compound & space group & functional & net magnetic moment [μB per atom] & observed \\
\hline
Ba2RhIr3Sb4 & P-4m2 & r2SCAN & 0.07 & - \\
Nb6MnRu5 & Immm & r2SCAN & 0.00 & - \\
CrNi12Al3 & P4/mmm & r2SCAN & 0.04 & - \\
UOs4B4 & I41/acd & r2SCAN & 0.00 & - \\
Gd3Ni2 & C2/m & r2SCAN & 4.61 & net moment 4.2 μB/atom (at 5 K, by magnetisation, on a polycrystal) \\
KNiInCl6 & P312 & r2SCAN+U+rVV10 & 0.22 & - \\
CaPuPd2P2 & P-3m1 & r2SCAN & 0.00 & - \\
Cs4LaCe3Se8 & R-3m & r2SCAN+rVV10 & 0.06 & - \\
Ba4MgPu3O12 & C2/m & r2SCAN & 0.00 & - \\
LaCoGe2 & Cmcm & r2SCAN & 0.00 & - \\
NiPdPt4 & P4/mmm & r2SCAN & 0.44 & - \\
V5Rh4Pd & P4/mmm & r2SCAN & 0.00 & - \\
CaMnB2O5 & P21/c & r2SCAN+U & 0.00 & - \\
CaLa2Y4 & R-3m & r2SCAN & 0.00 & - \\
Sc5Ga2Te2 & Cmce & r2SCAN & 0.33 & - \\
V6InSb & Pm-3 & r2SCAN & 0.00 & - \\
CaYCo4P4 & P4/mmm & r2SCAN & 0.31 & - \\
NaCr3Se3 & P63/m & r2SCAN & 0.00 & - \\
Y2MnZnC & P4/mmm & r2SCAN & 0.00 & - \\
Rb3U4O12 & R-3m & r2SCAN+U & 0.00 & - \\
La8Co4Au & C2/m & r2SCAN & 0.00 & - \\
VFeGe & Ima2 & r2SCAN & 0.00 & - \\
Li3PaPu2Se6 & C2/m & r2SCAN & 1.00 & - \\
Fe3Si & Immm & r2SCAN & 1.82 & Fe3Si (D0_3 (AlFe3 type), Fm-3m): saturation moment per atom 1.21 μB (6.5 K) \\
Ce2PaNp3P6 & C2/m & r2SCAN & 0.00 & - \\
C12H12Br2MnN4O2 & C2/c & r2SCAN+rVV10 & 0.00 & - \\
MgMnAu2O6 & C2/c & r2SCAN+U & 0.00 & - \\
Ba3Sr5MnTi7O24 & Cm & r2SCAN+U & 0.00 & - \\
Mn3Co2RhAs3 & Amm2 & r2SCAN & 1.08 & - \\
Ni9Ga2Sn & P4/mmm & r2SCAN & 0.18 & - \\
V2CrCo & P4/mmm & r2SCAN & 0.30 & - \\
La5Co2Cu & I4/mcm & r2SCAN & 0.00 & - \\